First-principles data

| compound | symmetry | functional | result | measured |
|---|---|---|---|---|
| lithium thallium fluoride (Li3TlF6) | Pna2_1 | r2SCAN+rVV10 | calculated least direct gap 3.97 eV | - |
| lead copper selenide (Pb5Cu2Se6) | R-3m | HSEsol | calculated least direct gap 0.36 eV; density 8.26 g/cm³; energy above competing phases 12 meV/atom | - |
| Cu3Al13O26H10 | R-3m | DFT-HSE06 | calculated least direct gap 4.00 eV | - |
| Cs2TlAsTe3 | P2_13 | DFT-HSE06 | calculated least direct gap 1.93 eV | - |
| rhodium vanadium oxide (RhVO4) | Cmcm | DFT-r2SCAN | calculated least direct gap 0.97 eV | - |
| LiBaV2Si4O12 | P2_1/m | r2SCAN+U | calculated least direct gap 1.51 eV | - |
| BAs | P63mc | DFT-HSE06 | calculated least direct gap 3.24 eV; calculated band gap with spin-orbit coupling 1.84 eV | BAs (zinc blende, F-43m): smallest direct gap 4.12 eV (300 K, spectroscopic ellipsometry); BAs (zincblende, F-43m): band gap 1.82 eV |
| SrCaTa3NbSi8O28 | P1 | DFT-HSE06 | calculated least direct gap 5.23 eV | - |
| cubic BaZrO3 | Pm-3m | DFT-HSE06 | calculated least direct gap 4.99 eV; density 6.23 g/cm³; energy above competing phases -48 meV/atom | smallest direct gap 4.86 eV (cubic perovskite, UV-visible transmittance), density 6.26 g/cm³ (pycnometry) |
| ZnGa2GeP4 | I-4 | DFT-HSE06 | calculated least direct gap 1.88 eV | - |
| Zn4Ga3B3O13 | P-43n | DFT-HSE06 | calculated least direct gap 4.45 eV | - |
| pre-perovskite PbTiO3 | I4/m | DFT-HSE06 | calculated least direct gap 3.61 eV; density 6.80 g/cm³; energy above competing phases -18 meV/atom | PbTiO3 (P4mm): density 7.94 g/cm³ |
| MoTeO6 | R-3 | DFT-HSE06 | calculated least direct gap 3.39 eV; calculated band gap with spin-orbit coupling 2.87 eV | - |
| Li3Al2(AsO4)3 | Ia-3d | DFT-HSE06 | calculated least direct gap 5.66 eV; calculated band gap with spin-orbit coupling 5.66 eV; density 4.04 g/cm³; energy above competing phases 41 meV/atom | - |
| Ag2Cu4Ta2TeSe7 | Pm | DFT-HSE06 | calculated least direct gap 2.18 eV | - |
| YBi2O4I | P4/mmm | DFT-HSE06 | calculated least direct gap 2.67 eV; density 7.89 g/cm³; energy above competing phases -55 meV/atom | - |
| copper beryllium cobalt oxide (CuBeCoO3) | R3m | r2SCAN+U | calculated least direct gap 2.73 eV | - |
| AgInGeTe4 | I-4 | DFT-HSE06 | calculated least direct gap 1.61 eV; calculated band gap with spin-orbit coupling 1.31 eV | - |
| rubidium potassium telluride (RbKTe2) | Pbam | DFT-HSE06 | calculated least direct gap 0.89 eV; calculated band gap with spin-orbit coupling 0.76 eV | - |
| lanthanum copper selenide (LaCuSe2) | P3m1 | DFT-r2SCAN | calculated least direct gap 1.74 eV | - |
| Li2GeV2O8 | P-4 | DFT-HSE06 | calculated least direct gap 5.11 eV; calculated band gap with spin-orbit coupling 4.92 eV | - |
| zinc aluminum titanium nitride (ZnAl2TiN4) | Pmn2_1 | DFT-r2SCAN | calculated least direct gap 3.78 eV | - |
| thallium calcium oxide (Tl8CaO5) | R-3m | DFT-r2SCAN | calculated least direct gap 0.94 eV | - |
| yttrium niobium oxide (YNb3O6) | P6_322 | DFT-HSE06 | calculated least direct gap 2.20 eV | - |
| zinc bismuth antimonide (Zn2BiSb3) | P2_1/c | DFT-HSE06 | calculated least direct gap 0.76 eV | - |
| HgSi2O5 | P-1 | r2SCAN0 | calculated least direct gap 6.36 eV; density 4.63 g/cm³; energy above competing phases 26 meV/atom | - |
| LiZnInWN4 | Pc | DFT-HSE06 | calculated least direct gap 3.87 eV; density 6.75 g/cm³; energy above competing phases 41 meV/atom | - |
| potassium nickel oxide (K5Ni6O12) | P1 | r2SCAN+U | calculated least direct gap 0.18 eV | - |
| lanthanum silver oxide (LaAgO2) | P6_3/mmc | DFT-HSE06 | calculated least direct gap 4.30 eV | - |
| Sr3Eu3Mg2Si4O16 | P2/c | DFT-HSE06 | calculated least direct gap 3.00 eV | - |
| Cs2VSbO6 | Pnma | DFT-HSE06 | calculated least direct gap 4.44 eV | - |
| sodium copper titanium selenide (NaCu3TiSe4) | Cm | DFT-HSE06 | calculated least direct gap 2.38 eV; density 4.88 g/cm³; energy above competing phases 22 meV/atom | - |